Computed values

Ba2H3Br (space group P-3m1)
functional: BLYP
cell volume per atom: 23.4 A^3/atom
observed: volume 21.56 Å³/atom (diffraction)

calcium tungsten nitride Ca3W2N6 (space group I4/mmm)
functional: HSE06
cell volume per atom: 13.5 A^3/atom

LiAgB2S4 (space group I-4)
functional: r2SCAN
cell volume per atom: 15.5 A^3/atom

Zr3GeO8 (space group I-42m)
functional: rigid-ion Morse (force field)
cell volume per atom: 11.1 A^3/atom
observed: volume 10.91 Å³/atom (diffraction)

hafnium cobalt germanide HfCoGe2 (space group P4/nmm), +3% biaxial strain parallel to (110)
functional: r2SCAN
cell volume per atom: 16.3 A^3/atom

Sn2Zn2SSe3 (space group R3m)
functional: r2SCAN+rVV10
cell volume per atom: 27.6 A^3/atom

KSnClI2 (space group P21/m)
functional: vdW-DF2
cell volume per atom: 39.9 A^3/atom

BaIn2S2Se2 (space group Cccm)
functional: PBEsol
cell volume per atom: 29.0 A^3/atom

gallium aluminum arsenide GaAlAs2 (space group P3m1), +1% biaxial strain parallel to (0001)
functional: PBEsol
cell volume per atom: 23.2 A^3/atom

Ti3Os intermetallic (space group Immm)
functional: r2SCAN
cell volume per atom: 15.8 A^3/atom

ScMnCuPt intermetallic (space group F-43m)
functional: rMS-RPBEl
cell volume per atom: 15.9 A^3/atom

MgYIr2Ga2 intermetallic (space group P-3m1), +1% biaxial strain parallel to (0001)
functional: HSE06
cell volume per atom: 17.7 A^3/atom

Pb3SnSe3Te (space group R3m)
functional: r2SCAN
cell volume per atom: 30.3 A^3/atom

TiIrZnAl intermetallic (space group F-43m), uniaxially strained by -2% along [111]
functional: r2SCAN
cell volume per atom: 14.2 A^3/atom

Zr3SSe5 (space group P3m1), at 2 GPa
functional: PET-OMAD-S+D3(BJ) (machine-learned potential)
cell volume per atom: 21.4 A^3/atom

L12 Mg3In
functional: PET-OMat-S (machine-learned potential)
cell volume per atom: 22.6 A^3/atom

Hf2Nb2C3N (space group Pmmm)
functional: PET-OMAD-S (machine-learned potential)
cell volume per atom: 11.5 A^3/atom

potassium scandium selenide KScSe2 (space group R-3m)
functional: PBEsol
cell volume per atom: 25.3 A^3/atom

K2HfCl2I4 (space group C2/m), uniaxially strained by -2.4% along [001]
functional: PBEsol
cell volume per atom: 35.5 A^3/atom

BaSiO3 (space group P212121)
functional: rigid-ion Morse (force field)
cell volume per atom: 16.5 A^3/atom

VRh intermetallic (space group P2/m), +2% biaxial strain parallel to (001)
functional: PET-OMat-S (machine-learned potential)
cell volume per atom: 14.0 A^3/atom
observed: unstrained VRh (P4/mmm): volume 13.58 Å³/atom (diffraction)

gallium vanadium oxide Ga3VO7 (space group R3m), -1% biaxial strain parallel to (11-20)
functional: PET-OMat-S (machine-learned potential)
cell volume per atom: 12.4 A^3/atom

Zr3PdAu5Al3 (space group Imm2)
functional: PBEsol
cell volume per atom: 17.5 A^3/atom

Ge5Si3 (space group Pm), +3.6% biaxial strain parallel to (001)
functional: MACE-MPA-0 (machine-learned potential)
cell volume per atom: 23.4 A^3/atom